According to r²SCAN, YIr2Si2 [I4/mmm] has a net magnetization of 0.00 μ_B/atom.
According to r²SCAN, the K3PdH3(100) surface [P4_2/mnm] has a surface energy per unit area of 0.28 J m-2.
According to r2SCAN+rVV10, the Cs2ZrSnTe4(100) surface [P2/m] has a surface energy per unit area of 0.30 J m-2.
At the r²SCAN level, NbOsSi2 [Pbam] shows a density ρ of 9.73 g cm⁻³, an energy relative to competing phases of 56 meV atom⁻¹, a crystal binding energy relative to isolated atoms of 6.50 eV atom⁻¹ and a total DOS at the Fermi energy of 0.47 per eV per atom.
At the HSE level, sulvanite-type Cu3TaSe4 [P-43m] shows a calculated E_g^dir of 3.03 eV.
According to r2SCAN+rVV10, the Cs3LaF6(100) surface [Ia-3] has a surface energy per unit area of 0.30 J m-2.
When LaGeBO5 (P31) is measured, the volume is 12.23 Å³/atom (diffraction). At the r²SCAN level, stillwellite-type LaGeBO5 [P3_1] shows a volume per atom of 12.2 Å³/atom.
According to r²SCAN, TiW2In [P4/nmm] has a net magnetization of 0.00 μ_B/atom.
According to r²SCAN, the Ho2S3(01-12) surface [R-3c] has a r2SCAN E_ads(H2, molecular) of -0.17 eV.
In the lab, PbO (P4/nmm) shows a density of 9.14 g/cm³ (litharge, printed as specific gravity) and a cohesive energy of 3.4214 eV per atom (red, 0 K). According to r²SCAN, PbO [P4/nmm] has a density ρ of 8.74 g cm⁻³, an energy relative to competing phases of -196 meV atom⁻¹ and a crystal binding energy relative to isolated atoms of 4.08 eV atom⁻¹.
At the r²SCAN level, Sc15Ru8Pt8Si [F-43m] shows a net magnetization of 0.00 μ_B/atom.
According to r²SCAN, HfZr2C3 [Immm] has a bulk elastic modulus of 236 GPa.
At the r²SCAN level, Y3BiO7 [P-1] shows a shear modulus of 76 GPa and an elastic modulus of 195 GPa.
In the lab, LaSe2 (P21/c) shows a band gap of 1.06 eV (film, optical transmission). According to r²SCAN, LaSe2 [P2_1/c] has a calculated band-gap energy of 0.53 eV.
As measured, V2O5 (Pmmn) has a band gap of 2.23 eV. According to r2SCAN+U, V2O5 [P4/n] has a calculated band-gap energy of 1.63 eV.
According to r²SCAN, Pd3Al [Pm-3m] has a net magnetization of 0.00 μ_B/atom.
According to r²SCAN, Pb2Sc4N3 [P-3m1] has a volume per atom of 16.8 Å³/atom.
According to HSE, Ca4Al2Sb2Se3 [P6_3/mmc] has a calculated E_g^dir of 2.42 eV and a calculated SOC-corrected band gap of 1.21 eV.
According to r²SCAN, Li11Ti24N36 [Pmmm] has a density ρ of 4.30 g cm⁻³, an energy relative to competing phases of 32 meV atom⁻¹, a crystal binding energy relative to isolated atoms of 5.84 eV atom⁻¹ and a total DOS at the Fermi energy of 0.10 per eV per atom.
According to r²SCAN, Ti2Fe3Al [P63/mmc] has a shear modulus of 86 GPa and an elastic modulus of 214 GPa.
According to r²SCAN, Ti3Ni [Pm-3n] has a formation energy from the elements of -0.18 eV atom⁻¹.
According to r²SCAN, MgZrBr3 [C2/m] has a density ρ of 4.07 g cm⁻³, an energy relative to competing phases of 226 meV atom⁻¹ and a crystal binding energy relative to isolated atoms of 3.55 eV atom⁻¹.
At the r²SCAN level, FeTe [Cmme] shows a shear modulus of 13 GPa and an elastic modulus of 30 GPa.
According to r²SCAN, GaTaN2 [R3m] has a density ρ of 10.47 g cm⁻³, an energy relative to competing phases of 329 meV atom⁻¹ and a crystal binding energy relative to isolated atoms of 5.77 eV atom⁻¹.